Calculated properties

According to r2SCAN, Sc₂InN₃ [P3̄m1] (+2% (101̄0) biaxial strain, out-of-plane dimension fixed) has a hole mass (harmonic mean over directions) of 0.444 m_e, an energy relative to the unstrained cell of 14.16 meV/atom and a mean in-plane stress, positive in tension of 9.163 GPa.
At the MS2 level, zinc-blende BN shows a volume of 5.8 Å³/atom. When it is measured, the volume is 5.91 Å³/atom (diffraction).